crystal, space group, case, functional, remark, volume [Å³/atom], observed
RuAl2, "Cmcm, no. 63", -, PET-OMAD-S (machine-learned potential), -, 13.6, -
SnGe4Si7, P3m1, -, vdW-DF3-opt1, -, 22.1, -
Ti2N, Cmcm, -, GFN1-xTB (tight binding), doubtful: it relaxed to a cell whose proportions differ from the given one's by over 8%, 12.1, Ti2N (I41/amd): volume = 12.58 Å³/atom (diffraction)
V4GaGe, "P4/mmm, no. 123", +2% biaxial strain parallel to (001), PBEsol, -, 13.7, -
GaAlN2, "P4/nmm, no. 129", +0.8% biaxial strain parallel to (001), r²SCAN, -, 8.9, -
TaNi6Tl, P4/mmm, -, HISS, -, 12.3, -
Rb2Li2SnO4, "C2/m, no. 12", -, PBEsol, -, 13.5, -
Ba2ScAuO6, "Fm-3m, no. 225", -, vdW-DF3-opt1, -, 13.7, -
V3Cu, "Cmmm, no. 65", -, MS-B86bl, -, 12.9, -
BeCdSe2, "Pmn21, no. 31", -, r²SCAN, -, 22.3, -
InAlCl6, C2, +0.5% biaxial strain in the (001) plane, r2SCAN+D3(BJ), -, 24.7, -
NaIrF6, R-3, -, PBEsol, doubtful: two programs disagree under PBEsol, 16.3, -
GaAlB2N4, Amm2, -, HSE06, -, 8.2, -
CaLa2PtN, "P4/mmm, no. 123", -, PET-MAD-S 1.6 (machine-learned potential), -, 23.2, -
BaMgH2O2At2, "Cm, no. 8", -, PBEsol, -, 23.3, -
TiMo3Si2C6, "P3m1, no. 156", under uniaxial strain of -1.5% in the [0001] direction, PBEsol, -, 11.8, -
Cd2Hg4Se3S3, P1, -, r²SCAN, -, 27.5, -
GeSi3, "Cmcm, no. 63", -, GFN1-xTB (tight binding), -, 22.6, -
Au2InGaO4, P-6m2, -, PET-MAD-S 1.6 (machine-learned potential), -, 13.4, -
In6GaPAs6, "R3m, no. 160", -, GFN1-xTB (tight binding), -, 27.0, -
γ-Ge3N4, Fd-3m, -, r2SCAN+SOC, -, 9.9, -
Ta2CrMn, P4/mmm, -, r²SCAN, -, 14.4, -
NiGa2S4, C2/m, -, rVV10, -, 20.1, -
Ru3Rh2Al5, P2/m, -, AM05, -, 13.1, -
InPS2Se2, "C2, no. 5", -, PBEsol, -, 25.6, -
Mg2Y2AgAu3, I4mm, -, TM, -, 20.1, -
delafossite PdCoO2, R-3m, -1.2% biaxial strain in the (0001) plane, PBEsol, -, 9.9, -
TiSiC2, "R3m, no. 160", -, r²SCAN, -, 11.7, -
Nb2Rh2In, "I4/mmm, no. 139", -, PBEsol, -, 16.5, -
TaV, "P4/nmm, no. 129", superlattice with 4/4 periodicity, vdW-DF3-opt2, -, 15.6, -
VTaGe4, C2/m, at 10 GPa, optB88-vdW, -, 15.2, -
ZnCrO3, "R-3, no. 148", -, PBEsol, -, 9.7, -